Calculated properties

Within MS-PBEl, a (110) slab of monoclinic Pb4SnSSe4 (No. 12) (slab thickness = 8.1 Å) is found to have a CBM depth below vacuum of 3.5 eV. A (100) slab of tetragonal Cs2CuAuBr6 (No. 139) (slab thickness = 15.1 Å) was studied in PBEsol, where its CBM depth below vacuum equals 5.1 eV. A freestanding sheet of rhombohedral cadmium chloride (No. 166) (2 ML) was studied in vdW-DF-cx, where its CBM depth below vacuum equals 4.3 eV. A (100) slab of tetragonal CaB2C2 (No. 140) (slab thickness = 8.0 Å) was studied in LDA, where its CBM depth below vacuum equals 3.8 eV. Within r²SCAN, a (010) slab of orthorhombic In2AlNP2 (No. 44) (slab thickness = 5.9 Å) is found to have a CBM depth below vacuum of 4.4 eV. A (11-20) slab of rhombohedral CuGePS (No. 160) (slab thickness = 7.5 Å) was studied in r2SCAN+rVV10+SOC, where its CBM depth below vacuum equals 4.7 eV. A (010) slab of monoclinic YScTe3 (No. 11) (slab thickness = 8.4 Å) was studied in PBEsol, where its CBM depth below vacuum equals 4.7 eV. Within r2SCAN+D3(BJ)-ATM, a (110) slab of monoclinic Ca2BiF (No. 14) (slab thickness = 10.6 Å) is found to have a CBM depth below vacuum of 2.8 eV. The neutral Au vacancy in a sheet of AuInTe2 (32-atom supercell) was studied in r2SCAN+D3(BJ), where its CBM depth below vacuum equals 4.7 eV. A (10-11) slab of trigonal BaCa2P2 (No. 164) (slab thickness = 7.2 Å) was studied in r²SCAN, where its CBM depth below vacuum equals 1.4 eV. The (11-20) surface of PbTe (P63/mmc) (9.0 Å film) was studied in LDA, where its CBM depth below vacuum equals 3.9 eV. Experimentally, PbTe (Fm-3m) has an electron affinity of 4.6 eV (photoemission). N substituting for S (site 2 of 3) in a sheet of Sn5S6Se4 (1 in 12) was studied in HSE12 (remark: doubtful), where its CBM depth below vacuum equals 4.9 eV. A (110) slab of cubic Sr2OsH6 (No. 225) (slab thickness = 8.0 Å) was studied in r2SCAN+SOC, where its CBM depth below vacuum equals 1.9 eV. A (100) slab of tetragonal Cs2MgI4 (No. 139) (slab thickness = 11.6 Å) was studied in HSE03, where its CBM depth below vacuum equals 2.4 eV. A sheet of Cu2TiTe3 (P21/m) (2 layers) was studied in HSE12s (remark: doubtful), where its CBM depth below vacuum equals 4.3 eV. Within WC, a (010) slab of orthorhombic Al2BAs3 (No. 44) (slab thickness = 11.4 Å) is found to have a CBM depth below vacuum of 4.1 eV. The (100) surface of Cd3Hg2S4Se (I-4m2) (4.2 Å film) was studied in r²SCAN, where its CBM depth below vacuum equals 4.0 eV. The (010) surface of CaO3 (Aea2) (9.1 Å film) was studied in r²SCAN, where its CBM depth below vacuum equals 2.3 eV. Within HISS, Sn-site Ta in a sheet of SnTeS4 (substituted fraction x = 1/12) is found to have a CBM depth below vacuum of 5.1 eV. Within r2SCAN+D3(BJ)-ATM, a (11-20) slab of rhombohedral In2Ga2N3As (No. 160) (slab thickness = 5.3 Å) is found to have a CBM depth below vacuum of 4.6 eV. A (010) slab of orthorhombic Cd2HgTe3 (No. 44) (slab thickness = 13.8 Å) was studied in optB86b-vdW, where its CBM depth below vacuum equals 4.4 eV. A slab cut parallel to the (11-20) plane of Cs4KH5 (≈9-Å-thick layer with the outermost Cs substituted by Tl, indices in the ordered crystal's lattice basis) was studied in PBEsol+D3(BJ), where its CBM depth below vacuum equals 1.9 eV. A (100) slab of monoclinic ScBiSe3 (No. 11) (slab thickness = 13.0 Å) was studied in WC, where its CBM depth below vacuum equals 5.3 eV. A (100) slab of orthorhombic K2CuNbSe4 (No. 70) (slab thickness = 5.7 Å) was studied in r²SCAN, where its CBM depth below vacuum equals 3.5 eV. Within LDA, a (001) slab of tetragonal BeTl2GeTe4 (No. 121) (slab thickness = 16.4 Å) is found to have a CBM depth below vacuum of 4.7 eV. Within r2SCAN+SOC, a (001) slab of monoclinic Rb2MoO2S2 (No. 15) (slab thickness = 12.7 Å) is found to have a CBM depth below vacuum of 3.3 eV. The (010) surface of GaTaO4 (Pnc2) (11.6 Å film) was studied in HSE06, where its CBM depth below vacuum equals 4.1 eV. Within rev-vdW-DF2, the (100) surface of MgZn2S2Se (Imm2) (3.9 Å film) is found to have a CBM depth below vacuum of 3.6 eV. Within HSE06, a (100) slab of tetragonal hafnium germanate (No. 125) (slab thickness = 10.2 Å) is found to have a CBM depth below vacuum of 3.3 eV. Within r²SCAN, a (100) slab of orthorhombic CdZn2STe2 (No. 44) (slab thickness = 12.6 Å) is found to have a CBM depth below vacuum of 3.7 eV. Within rVV10, a sheet of Hf2SSe3 (Pmn21) (2 layers) (remark: doubtful) is found to have a CBM depth below vacuum of 5.1 eV. A (100) slab of tetragonal MgZn2Se3 (No. 119) (slab thickness = 8.1 Å) was studied in PBEsol+D3, where its CBM depth below vacuum equals 3.7 eV.